Compound  Space group  System  measured  Theory  Remark  Result
rhombohedral SiC  R-3m  (11-20)-oriented surface, t<sub>film</sub> = 4.6 Å  SiC (4H, P63mc): work function = 4.5 eV  DFT-LDA  -  E<sub>vac</sub> − E<sub>F</sub> 4.52 eV
orthorhombic Al<sub>2</sub>PAs  Pmn2<sub>1</sub>  -  -  GGA-PBEsol  -  ρ<sub>calc</sub> 3.065 g cm⁻³; avg. NN distance r<sub>NN</sub> 2.390 Å; lattice parameter a 3.943 Å; unit-cell parameter b 7.892 Å; c 5.567 Å; mean nearest-neighbour (NN) distance of aluminum for a coordination number of 4 2.414 Å
rhombohedral NbTa<sub>3</sub>C<sub>3</sub>  R3m  phosphorus-for-carbon substitution (P<sub>C</sub>) (site 2 of 3), 1 of 12 replaced  -  PET-OMat-S (machine-learned potential)  -  substitutional energy 1.73 eV
rock-salt ZnO  Fm-3m  (001)-oriented surface, t<sub>film</sub> = 8.5 Å  ZnO (P63mc): electron affinity = 4.2 eV (approximate)  GGA-PBEsol  -  E<sub>vac</sub> − E<sub>CBM</sub> 4.38 eV
AlBN2  R3m  (11-20) surface, 8.5 Å film  -  GGA-PBE  doubtful: it includes the strain energy of another functional's geometry  surface energy γ 1.08 J/m²
rhombohedral GaInAsSb  R3m  neutral antimony monovacancy (V<sub>Sb</sub>), 28-atom supercell, referenced to the pure elements  -  revPBE  doubtful: it includes the strain energy of another functional's geometry  defect formation energy 2.68 eV
tetragonal CuNiCo  I4mm  (110)-oriented surface, t<sub>film</sub> = 8.7 Å  -  r²SCAN  -  magnetic moment 0.86 Bohr magnetons per atom
orthorhombic BiSbO<sub>4</sub>  Cmmm  neutral oxygen monovacancy (V<sub>O</sub>) (3-fold site), 24-atom supercell, referenced to the pure elements  -  MACE-MPA-0 (machine-learned potential)  -  defect formation energy 2.01 eV
tetragonal Al<sub>4</sub>CuRh  I422  zinc-for-aluminum substitution (Zn<sub>Al</sub>), 1 of 16 replaced  -  GGA-PBE  -  substitutional energy 0.47 eV
triclinic SnSiGeO<sub>6</sub>  P1  -  -  GGA-PBEsol  -  conduction-band effective mass 0.47 m0
rhombohedral SnSi<sub>3</sub>  R3m  (11-20)-oriented surface, 4.0-Å-thick slab passivated with hydrogen  -  WC  -  calculated smallest direct gap 2.018 eV
orthorhombic Ru<sub>2</sub>WZr<sub>3</sub>Si<sub>3</sub>  Amm2  -  -  GGA-PBE  -  electronic DOS in a window of about ±0.2 eV centered on the Fermi energy 0.383 states/eV per atom
CdMg3Se4  P-43m  -  -  GGA-PBE  -  max. Γ phonon freq. (computed cell) 289.9 cm-1
hcp Ru  -  (10-10)-oriented surface, t<sub>film</sub> = 11.6 Å  -  EAM (force field)  -  surface energy γ 2.93 J/m²
trigonal PtK<sub>2</sub>C<sub>2</sub>  P-3m1  (11-20)-oriented surface, t<sub>film</sub> = 10.2 Å  -  vdW-DF-C09  doubtful: it includes the strain energy of another functional's geometry  surface energy γ 0.51 J/m²
tetragonal Be<sub>2</sub>CaGe<sub>2</sub>  P4/nmm  neutral calcium monovacancy (V<sub>Ca</sub>), 30-atom supercell, referenced to the pure elements  -  PET-OMat-S (machine-learned potential)  -  defect formation energy 2.71 eV
orthorhombic Ti<sub>2</sub>SiGe  Cmmm  (010)-oriented surface, t<sub>film</sub> = 8.6 Å  -  GGA-PBEsol  -  surface energy γ 1.24 J/m²
KYS2  R-3m  (11-20) surface, 4.1 Å film  -  GGA-PBE  -  avg. NN distance r<sub>NN</sub> 2.738 Å; vertical distance between the film's topmost and bottommost nuclei 2.331 Å; min. internuclear distance 2.583 Å
tetragonal AlInAg<sub>2</sub>Se<sub>4</sub>  I-4  (100)-oriented surface, t<sub>film</sub> = 12.0 Å  -  HSE06@PBE  -  E<sub>vac</sub> − E<sub>CBM</sub> 5.11 eV
monoclinic AlScN<sub>2</sub>  C2/m  -  -  GGA-PBE  -  mean nearest-neighbour (NN) distance of aluminum for a coordination number of 6 2.125 Å
tetragonal AlK<sub>2</sub>F<sub>5</sub>  P4/mmm  -  volume = 16.45 Å³/atom (diffraction)  PET-MAD-S 1.6 (machine-learned potential)  -  volume 16.0 Å³ per atom
Cr<sub>2</sub>I<sub>5</sub>Br  -  ultrathin sheet  -  r²SCAN  doubtful  E<sub>vac</sub> − E<sub>CBM</sub> 4.36 eV
orthorhombic CoFe<sub>3</sub>  Cmmm  -  -  GGA-PBE  -  lattice parameter a 2.847 Å; unit-cell parameter b 4.042 Å; c 8.073 Å; ρ<sub>calc</sub> 8.095 g cm⁻³; avg. NN distance r<sub>NN</sub> 2.460 Å; min. internuclear distance 2.456 Å
orthorhombic MoW<sub>3</sub>GeSi<sub>7</sub>  Amm2  neutral molybdenum antisite on the tungsten site (Mo<sub>W</sub>) (next to 10 Si), 24 atoms per supercell  -  SCAN  -  electronic DOS in a window of about ±0.4 eV centered on the Fermi energy 0.112 states/eV per atom